Simulation summary

C14H14N4S4 (P-1)
functional: HISS
calculated smallest direct gap: 1.014 eV

Cs2Rb2KCuSb2 (R-3m), -2% biaxial strain in the (10-10) plane
functional: evGW0@r²SCAN
calculated smallest direct gap: 1.931 eV

hexagonal diamond Si (P63/mmc), -1.2% biaxial strain in the (11-20) plane
functional: HSE06
calculated band gap: 0.72 eV
observed: unstrained Si (4-layer polytype, P63/mmc): band gap = 1.2 eV (optical transmission)

Ba2LuBiO6 (C2/m)
functional: PBEsol
volume: 15.4 Å³/atom

Ba2I3Br (P-3m1)
functional: SevenNet-0 (machine-learned potential)
remark: without LO-TO splitting
highest zone-center phonon frequency: 106 cm-1

InAl3SbAs3 (P3m1)
functional: r²SCAN
formation energy: -0.43 eV/atom

CsRb3S2 (P-4m2)
functional: HSE06
formation energy: -1.07 eV/atom

ScS4 (P4/mcc)
functional: PBEsol
elastic constant C44: 24.99 GPa
Poisson's ratio (Hill average): 0.212
longitudinal speed of sound in a polycrystal: 5.860 km/s
transverse speed of sound in a polycrystal: 3.543 km/s
elastic Debye temperature: 435.3 K